According to PET-OMat-S (machine-learned potential), ordered Cd0.5Zn0.5Te [P3m1] has an energy per atom referenced to the P-4m2 structure of 10.23 meV per atom.
At the DFT-PBE level, a nanosheet of NbWSe4 shows an electron work function of 5.34 eV.
According to PET-OMat-S (machine-learned potential), RuFe3Si4 [R3] (+1% biaxial strain in the (0001) plane) has an E(ε) − E(0) of 2.975 meV per atom and an avg. in-plane stress (+ = tension) of 4.035 GPa.
At the DFT-PBE level, Cu2As2O7 [C2] (-1% biaxial strain in the (100) plane) (remark: not the ground state) shows a net magnetization of 0.17 μB per atom.
At the DFT-PBE level, TiPt2CoSi4 [Pm] shows an average DOS within approximately ±0.2 eV of the Fermi level of 0.386 states/eV per atom.
According to DFT (LDA), ZrSe2 [Fm-3m] has a formation energy of -1.08 eV/atom.
At the DFT (r2SCAN) level, Mg6Zn2BN [P4/mmm] shows a bulk modulus B of 62 GPa.
At the PET-OMat-S (machine-learned potential) level, In5GaNAs5 [Cm] (+1.5% uniaxial strain along [001], other dimensions held) shows an E(ε) − E(0) of 1.529 meV per atom and a uniaxial stress σ (positive in tension) of 1.234 GPa.
According to DFT (LDA), Ga3Sb2P5 [R3m] has a V/N of 21.1 Å³ per atom.
According to Stillinger-Weber (force field), ordered HgSe0.25Te0.75 [R3m] (-0.5% uniaxial strain along [0001]) has a V/N of 32.2 Å³ per atom.
According to DFT-PBEsol, Ca2In [Pnma] (+2% biaxial strain in the (001) plane) has a V/N of 31.7 Å³ per atom. Experiment gives unstrained Ca2In (Pnma) a volume of 32.53 Å³/atom (diffraction).
At the DFT-PBEsol level, Cd3SeTe2 [P-3m1] (at 3 GPa) shows a relative volume change of -4.339 %.